Computed values

Experiment gives LiInSe2 (Pna21) a Debye temperature of 265 K (calorimetric, adiabatic microcalorimetry from 2 K). When trigonal lithium indium diselenide (space group No. 156) is calculated with DFT-LDA, the single-crystal elastic constant C44 is 8.92 GPa, the Hill-averaged Poisson ratio is 0.341, the polycrystalline P-wave velocity is 3.385 km/s, the transverse sound velocity v_t of the polycrystalline aggregate is 1.663 km/s and the elastic Debye temperature θ_D is 190.4 K.
We ran DFT (PBEsol) on monoclinic Sn6Cu5Au (space group No. 12) and found that its shortest Au–neighbor distance in the first coordination shell is 2.549 Å and its longest center-to-vertex distance in the Au coordination polyhedron is 2.807 Å.